formula	space group	case	theory	remark	result	measured
Ru	Cmcm, #63	-	DFT-PBE	-	electronic density of states near the Fermi level (within about 0.4 eV) 0.855 states/eV per atom; free-carrier plasma energy averaged over all directions 8.618 eV; product of resistivity and electron mean free path, averaged over directions 4.700 10⁻¹⁶ Ω m²	Ru (P63/mmc): product of resistivity and mean free path = 5.06 10⁻¹⁶ Ω m² (film, by Fuchs' model, Fuchs-Sondheimer fit of resistivity against thickness)
Si2CN4	Aea2	-	PET-MAD-S 1.6+D3(BJ) (machine-learned potential)	-	cell volume per atom 13.0 Å3/atom	-
CuInO2(11-20) surface	R3m, #160	3.4 Å thick	SevenNet-0 (machine-learned potential)	-	surface energy σ 0.45 J/m²	-
ordered ZnGa0.5Al1.5O4	R-3m, #166	neutral vacancy on the Zn sublattice, 28-atom cell, chemical potentials of the pure elements	MACE-MPA-0 (machine-learned potential)	-	ΔE_f 6.13 eV	-
Fe3Si	Fm-3m	(110) surface, 4.0 Å film	DFT-PBEsol	doubtful: it includes the strain energy of another functional's geometry	surface energy σ 2.60 J/m²	-
Ti2MnCo	P4/mmm	(110) surface, 6.2 Å film	DFT-PBEsol	doubtful	electronic density of states near the Fermi level (within about 0.2 eV) 1.327 states/eV per atom	-
ordered Nb0.5Ta0.5C	P4/mmm, #123	-	DFT (LDA)	doubtful: it includes the strain energy of another functional's geometry	formation enthalpy -0.66 eV/atom	-
Au2AgSn(11-20) surface	P-6m2, #187	6.2 Å thick	PBEsol+D3(BJ)	-	E_vac − E_F 4.42 eV	-
ordered Cd0.5Zn0.5O(11-20) surface	R3m, #160	3.4 Å thick	DFT-PBE	-	nearest-neighbor distance averaged over all atoms 1.919 Å; film thickness t from the outermost nuclear positions 1.936 Å; min. internuclear distance 1.843 Å	-
SrCu2Sb2	Cmme, #67	Zn at the Cu position (4-fold site), 1 out of 12	DFT-PBEsol	-	electronic density of states near the Fermi level (within about 0.4 eV) 0.242 states/eV per atom	-
ordered Pb2Hf0.5Ti0.5SnO6	I4mm, #107	-	LAK	-	directionally averaged hole effective mass (harmonic mean) 0.819 m₀	-
ordered Mg0.5Zn0.5F2(100) surface	P-421m, #113	7.1 Å thick	DFT-PBE	-	electron affinity 4.28 eV	-
KYS2	R-3m, #166	-	DFT-PBE	-	a-axis length 4.051 Å; length of lattice vector c 22.09 Å	a = 4.022 Å (X-ray diffraction)
RbK3Se2Br6Cl6	R3m	-	r2SCAN+rVV10	doubtful: it includes the strain energy of another functional's geometry	energy relative to the composition-weighted average of K2SeBr3Cl3 and Rb2SeBr3Cl3 in their R-3m forms 0.367 meV per atom	-
NbMoAs2(100) surface	Imm2, #44	6.7 Å thick	DFT (LDA)	-	computed E_gap 0.00 eV	-
ordered Sn0.5Ge0.5Se	Pmc21, #26	sheet, layer count 1	rev-vdW-DF2	-	energy of cleavage 0.50 J/m²	-
InS	P-6m2, #187	sheet, layer count 1	HSE06+D3(BJ)	-	computed E_gap 2.84 eV	bulk InS (orthorhombic, Pnnm): band gap = 1.9 eV
Ga3P2As(010) surface	Imm2, #44	5.8 Å thick	DFT (LDA)	-	IP 5.21 eV	-
ordered Hf0.5Zr0.5GeO4	I-4, #82	-	DFT-PBE	doubtful: it includes the strain energy of another functional's geometry	formation enthalpy -2.54 eV/atom	-
GaAlNAs	P3m1	(11-20) surface, 5.3 Å film	DFT-PBEsol	-	nearest-neighbor distance averaged over all atoms 2.004 Å; film thickness t from the outermost nuclear positions 4.536 Å; min. internuclear distance 1.810 Å	-
BiSb(11-20) surface	R3m, #160	8.9 Å thick	DFT-PBE	-	computed E_gap 0.17 eV	-
SnPtS2Se2	Pm, #6	As at the Se position (next to 2 Pt and 1 Sn), 1 out of 8	PBE+D3(BJ)	-	a-axis length 5.143 Å; unit cell dimension b 3.756 Å; length of lattice vector c 6.446 Å; average nearest-neighbor distance at the 3-coordinate dopant site 2.567 Å; relative change in volume per atom -2.752 %	-
ordered Sr3Al0.5Ga0.5N3	P-6, #174	Si at the N position (next to 1 Ga), 1 out of 12	AM05	-	total spin magnetic moment of the cell 1 μB; maximum spin magnetic moment on a single atom 0.180 μB	-
4H-Ge(0001) surface	-	slab thickness 6.7 Å, H-passivated	DFT-r2SCAN	-	E_surf with the bulk solid and H2 molecules as reference states 0.266 J/m²	-